Computed values

ordered Rb0.8K0.2H (R-3m) (on the lattice of Cs4KH5) was studied in r²SCAN, where its mean distance to the nearest neighbour equals 3.109 Å and its mean distance from the Rb site to its 6 nearest neighbours equals 3.135 Å. Within DFT-LDA, Bi2Pb3S6 (R-3m) is found to have a lowest optical phonon at the zone centre (negative if imaginary) of 26.34 cm⁻¹. Within DFT-LDA, CuSiS3 (C2/m) is found to have a net magnetic moment of 0.0 μB/atom. AlGa2InN2As2 (Cm) was studied in GGA-PBEsol, where its volume equals 17 Å³/atom. Within DFT-LDA, AlCuSeTe (Cc) is found to have a hole mass (harmonic mean over directions) of 0.261 m_e. Within MACE-MPA-0 (machine-learned potential), CoSr2BaSi2O8 (P-3m1) is found to have a shear modulus (Hill average) of 43.15 GPa, a Young's modulus (Hill average) of 112.9 GPa, an elastic constant C11 of 151.6 GPa, an elastic constant C12 of 79.87 GPa, an elastic constant C13 of 52.16 GPa and an elastic constant C33 of 214.7 GPa. Ga3AlPN3 (Pm) was studied in mBJ, where its hole mass (harmonic mean over directions) equals 0.417 m_e. Within GGA-PBEsol, BeSe (P42/mnm) is found to have a mean electronic relative permittivity of 5.863, a long-wavelength refractive index (mean over directions) of 2.421 and a birefringence (extraordinary less ordinary index) of -0.030. In experiments on BeSe (F-43m), the electronic permittivity is 6.1. Na3Fr2ICl4 (Cm) was studied in HSE, where its mean electron effective mass equals 0.36 m_e. Within r²SCAN, scheelite-type VScO4 (I41/a) (+1.5% biaxial strain in the (001) plane) is found to have a volume of 11 Å³/atom. Experimentally, unstrained VScO4 (I41/amd) has a volume of 11.79 Å³/atom (296 K, diffraction). Within r²SCAN, NbLaO4 (P2/c) (on the lattice of LuNbO4) is found to have a mean distance to the nearest neighbour of 1.941 Å and a mean distance from the La site to its 8 nearest neighbours of 2.359 Å. Within r²SCAN, RhMnHf2 (P4/mmm) (+0.8% uniaxial strain along [110]) is found to have a volume of 16 Å³/atom. Zr2Cu2GeSiSb2 (P-4m2) was studied in HSE (remark: doubtful: it includes the strain energy of another functional's geometry), where its formation energy equals -0.5 eV/atom. Within HISS, SnGeC2 (Cmmm) is found to have a calculated band gap of 2.9 eV. AlWNb6 (Pm-3) was studied in WC (remark: doubtful: it includes the strain energy of another functional's geometry), where its formation energy equals -0.1 eV/atom. AlGa3N2Sb2 (Cmm2) (on the lattice of Ga3AlN2As2) was studied in GGA-PBEsol (remark: without LO-TO splitting), where its highest zone-center phonon frequency equals 652 cm-1. Within PET-OMat-S (machine-learned potential), ordered Ga0.5Al0.5N (R3m) (+1% biaxial strain in the (0001) plane) is found to have an energy relative to the unstrained cell of 3.009 meV/atom and a mean in-plane stress, positive in tension of 4.240 GPa. MgCd3S3Se (P3m1) (at 2 GPa) was studied in HSE, where its lattice constant a equals 4.131 Å, its lattice constant c equals 13.44 Å, its density equals 4.488 g/cm³, its mean distance to the nearest neighbour equals 2.513 Å, its shortest distance from Mg to its first shell of neighbours equals 2.473 Å and its longest distance from Mg to its first shell of neighbours equals 2.554 Å. Within GGA-PBEsol, V4AuCuC2 (P-6m2) is found to have a lowest optical phonon at the zone centre (negative if imaginary) of 70.90 cm⁻¹, a resistivity from phonons at 300 K (in the basal plane) of 29.22 μΩ cm, a resistivity from phonons at 300 K (along c) of 22.37 μΩ cm, an electron-phonon coupling constant λ of 0.444 and an electrons' mean free path at 300 K of 4.552 nm. Within r2SCAN+SOC, BaCu4As2 (Cmmm) is found to have a volume of 18 Å³/atom. Measurements on BaCu4As2 (R-3m) find a volume of 18.09 Å³/atom (diffraction). Within r²SCAN, rocksalt ZnO (Fm-3m) (+1% uniaxial strain along [001]) is found to have a volume of 10 Å³/atom. Measurements on unstrained ZnO (P63mc) find a volume of 11.80 Å³/atom (diffraction). Zn2CdMg2Se5 (R3m) was studied in r²SCAN (remark: without LO-TO splitting), where its highest zone-center phonon frequency equals 329 cm-1. PbPtYLi (F-43m) was studied in PET-OMat-S+D3(BJ) (machine-learned potential), where its longitudinal speed of sound in a polycrystal equals 3.790 km/s, its transverse speed of sound in a polycrystal equals 2.102 km/s and its elastic Debye temperature equals 260.8 K. Within HSE, YTaGa (P4/nmm) (on the lattice of ScTaGa) is found to have a calculated band gap of 0.0 eV. ZnBeGe2Sb3P (P1) was studied in evGW0@r2SCAN, where its calculated smallest direct gap equals 1.097 eV. SnCdO3 (P21/m) (-2.25% uniaxial strain along [010], other dimensions held) was studied in r²SCAN (remark: without LO-TO splitting), where its highest zone-center phonon frequency equals 695 cm-1. SnCoZn2 (P63/mmc) was studied in PBEsol+DMFT, where its calculated band gap equals 0.0 eV. Within LDA+SOC, InCdRhIr (F-43m) is found to have a volume of 16 Å³/atom. Within GAM, TiLiTe2 (P-3m1) is found to have a density of states within about 0.2 eV of the Fermi level of 0.529 states/eV per atom, a mean Fermi velocity of 1.198 10⁵ m/s, a spin polarisation near the Fermi level of 99.45 % and a largest spin moment on one atom of 1.002 μB. Within DFT-LDA, Ga3P2Sb (I-4m2) is found to have a calculated band gap of 0.5 eV. Measurements on Ga3P2Sb (alloy, F-43m) find a band gap of 1.7 eV (film, spectroscopic ellipsometry). Within HISS, IrV (Pm-3m) (remark: without LO-TO splitting) is found to have a highest zone-center phonon frequency of 209 cm-1. Within GGA-PBEsol, ordered In0.75Al0.25N (P-43m) (+2% biaxial strain in the (001) plane, other dimensions held) is found to have an energy relative to the unstrained cell of 10.23 meV/atom and a mean in-plane stress, positive in tension of 5.989 GPa.